DFT results

| formula | space group | system | experiment | method | remark | result |
|---|---|---|---|---|---|---|
| cubic Fe7Mn | Fm-3m, no. 225 | same cell size and shape as MnNi7 | - | r²SCAN+rVV10 | - | density of states N(E) averaged over approximately EF ± 0.2 eV 0.744 states/eV per atom; spin polarization ratio near the Fermi energy -61.40 %; highest spin magnetic moment among all atomic sites 3.163 μ_B |
| cubic Cl6Cs2S | Fm-3m, no. 225 | - | - | PBEsol | - | cell volume per atom 29 A^3/atom |
| orthorhombic AlBaGaPo4 | I222, no. 23 | - | - | r²SCAN+rVV10 | - | electron effective mass 0.23 mₑ |
| hexagonal germanium carbide | P-6m2, no. 187 | biaxial ε∥ = -3%, (0001) plane | - | r2SCAN | - | cell volume per atom 11 A^3/atom |
| tetragonal Ga2PdSc3 | P4/mmm, no. 123 | - | - | mBEEF | - | cell volume per atom 18 A^3/atom |
| monoclinic Al3As3BiIn | Pm, no. 6 | - | - | PET-MAD-S 1.6 (machine-learned potential) | - | heat of formation -0.4 eV per atom |
| rhombohedral potassium hexafluoroarsenate(V) | R-3, no. 148 | - | - | PBEsol | - | relative permittivity εr (electronic contribution, averaged over directions) 1.994; mean long-wavelength refractive index 1.412; linear birefringence (e-ray index minus o-ray index) 0.015 |
| alpha-elemental nitrogen | Pa-3, no. 205 | at 2 GPa | N2 (Pa-3): optical gap = 8.5 eV (film, 6 K, VUV absorption) | DD-RSH-CAM | - | theoretical electronic band gap 14.1 eV |
| Nb3Rh | Pm-3n | -2% biaxial strain in the (111) plane | - | HSE06 | - | density of states N(E) averaged over approximately EF ± 0.2 eV 0.409 states/eV per atom; strain energy Es 14.02 meV atom⁻¹; avg. in-plane stress (+ = tension) -6.920 GPa |
| orthorhombic AgCu | Pmmn, no. 59 | - | - | PET-OMat-S (machine-learned potential) | - | heat of formation 0.1 eV per atom |
| trigonal Fe5Ge | P-3m1, no. 164 | - | - | PET-OMat-S (machine-learned potential) | - | stiffness matrix element C44 57.57 GPa; ν (Hill average) 0.297; aggregate compressional wave velocity VP 5.213 km s⁻¹; polycrystalline transverse sound velocity 2.803 km s⁻¹; Debye temperature (elastic) 410.5 K |
| hexagonal AsPdY | P-6m2, no. 187 | - | - | PET-OMat-S (machine-learned potential) | without LO-TO splitting | ω_max(Γ) 231 cm⁻¹ |
| Cd6Zn2SSe7 | P3m1 | - | - | r2SCAN | - | heat of formation -0.8 eV per atom |
| orthorhombic Cu2SiTe3 | Imm2, no. 44 | - | - | HISS | doubtful | theoretical smallest direct gap 0.460 eV |
| rhombohedral ordered In0.5Ga0.5S | R3m, no. 160 | - | - | rVV10 | - | electron effective mass 0.13 mₑ |
| rhombohedral Te4Ti3 | R-3m, no. 166 | - | - | rVV10 | - | cell volume per atom 26 A^3/atom |
| monoclinic Cu2MgSeSiTe3 | Cm, no. 8 | - | - | PET-MAD-S 1.6+D3(BJ) (machine-learned potential) | - | heat of formation -0.4 eV per atom |
| Ti2S2SeTe | P3m1 | - | - | r²SCAN+rVV10 | - | crystal density 4.587 g cm⁻³; ⟨dNN⟩ 2.496 Å; unit-cell edge length a 3.529 Å; unit-cell edge length c 12.30 Å; average distance from the Ti site to its 6 nearest neighbors 2.542 Å |
| tetragonal Mg2SiTe4 | I-42m, no. 121 | - | - | r2SCAN | - | maximum zone-centre phonon frequency ω_max of the modelled cell 364.9 cm⁻¹ |
| GeGaSbSe | P3m1 | - | - | SevenNet-l3i5+D3(BJ) (machine-learned potential) | - | lowest zone-centre optic mode frequency (negative when imaginary) 41.01 cm⁻¹ |
| half-Heusler GePtTi | F-43m, no. 216 | biaxial ε∥ = +0.8%, (001) plane | - | HSE06 | - | theoretical smallest direct gap 2.567 eV; strain energy Es 1.560 meV atom⁻¹; avg. in-plane stress (+ = tension) 1.670 GPa |
| trigonal CsInO8W2 | P-3m1, no. 164 | - | - | GAM | - | theoretical electronic band gap 4.6 eV |
| orthorhombic GaGeScZn | Pmmm, no. 47 | - | - | HSE06 | doubtful: it includes the strain energy of another functional's geometry | heat of formation -0.5 eV per atom |
| hexagonal Al5Cr | P6_322, no. 182 | same cell size and shape as MoAl5 | - | HSE06 | - | theoretical electronic band gap 0.0 eV |
| orthorhombic CN3Zr4 | Pmmm, no. 47 | - | - | PBEsol | without LO-TO splitting | ω_max(Γ) 582 cm⁻¹ |
| rhombohedral HfPSiZr | R3m, no. 160 | - | - | PBEsol | without LO-TO splitting | ω_max(Γ) 373 cm⁻¹ |
| tetragonal InKTe2 | I-4m2, no. 119 | - | InKTe2 (I4/mcm): volume = 33.53 Å³/atom (diffraction) | PET-OMat-S+D3(BJ) (machine-learned potential) | - | cell volume per atom 36 A^3/atom |
| cubic AsAuBa2 | Fm-3m, no. 225 | - | - | MS2 | doubtful: it includes the strain energy of another functional's geometry | heat of formation -0.9 eV per atom |
| LaAu2Zn2 | I4/mmm | +0.5% uniaxial strain along [001] | - | HSE06 | - | cell volume per atom 21 A^3/atom |
| Sn2Cd3STe4 | R3m | - | - | GW (G0W0 from r²SCAN) | - | theoretical electronic band gap 0.7 eV |
| orthorhombic CrMo2Pt6Zn3 | Cmmm, no. 65 | - | - | HSE06 | not the ground state | theoretical electronic band gap 0.0 eV |
| MgIn2SnAs4 | I-42m | +1% biaxial strain in the (001) plane | - | PBEsol | - | strain energy Es 1.128 meV atom⁻¹; avg. in-plane stress (+ = tension) 0.638 GPa |